Formula & Space group & Case & Functional & Calculated least direct gap [eV] & measured \\
\hline
CsYCdSe$_{3}$ & Cmcm & geometry from r2SCAN plus rVV10 nonlocal correlation & B3LYP & 3.47 & optical gap = 2.54 eV (for light along the 11.1 Å axis, at an unstated temperature, by optical absorption, on a single crystal) \\
hexagonal lanthanum bromide & - & - & r²SCAN0 & 5.67 & band gap = 5.9 eV \\